First-principles data

MnSbO4 in P21/c, temperature: 300, mass of: Sb, mass: 180.9 / Boltzmann equation in r2SCAN, with Sb's mass set to 180.9 (remark: without scattering by spins) / b-axis lattice thermal conductivity at room temperature (BTE, r2SCAN) with the atomic mass of one element changed 15.18 W m-1 K-1 / phonon thermal conductivity in the c direction at room temperature from the BTE with r2SCAN force constants and one element assigned a different mass 16.55 W m-1 K-1
Mn2PdS4 in Fd-3m / r2SCAN / modulus of rigidity 27 GPa / Young's modulus of elasticity 72 GPa
scheelite-type LuAsO4 / HSE06 / calculated minimum direct band gap 5.87 eV / calculated band gap including spin-orbit coupling 5.85 eV
WSeS in P-3m1 / r2SCAN+rVV10 / volumetric mass density 8.32 g/cm³ / ΔE vs. competing phases 18 meV/atom / cohesive energy 5.47 eV atom⁻¹
indium telluride (InTe) in P63/mmc / HSE06+D3 / calculated band gap 0.81 eV [measured: InTe (P63/mmc): band gap 2.1 eV (film, 1 layer, scanning tunnelling spectroscopy)]
chromium vanadium sulfide (CrV2S4) in C2/m / revTPSS / enthalpy of formation -0.96 eV atom⁻¹
magnesium titanium oxide (Mg6TiO8) in Fm-3m, temperature: 600, mass of: Mg, mass: 87.6 / Boltzmann equation in the hybrid HSE06, with Mg's mass set to 87.6 / direction-averaged lattice thermal conductivity κ_lat at 600 K from the HSE06 phonon BTE with one element's atomic mass altered 3.97 W m-1 K-1 / maximum directional κ_lat at T = 600 K from the phonon BTE with HSE06 force constants and an artificial mass for one element 3.97 W m-1 K-1 / HSE06 Boltzmann-transport lattice thermal conductivity κ_l along the poorest-conducting direction at 600 K after mass substitution on one element 3.97 W m-1 K-1 / κ_ph along the most conductive direction divided by κ_ph along the least conductive at 600 K (Peierls–Boltzmann equation, HSE06, one element's mass artificially changed) 1.00 / average isotopically pure lattice thermal conductivity at 600 K (BTE, HSE06, atomic mass of one element changed) 4.03 W m-1 K-1 / mean relative phonon linewidth at 600 K (BTE, HSE06, one element's mass changed) 5.68 %
Mo-Cu-Zn compound MoCuZn2 in P4/mmm / r2SCAN / enthalpy of formation 0.06 eV atom⁻¹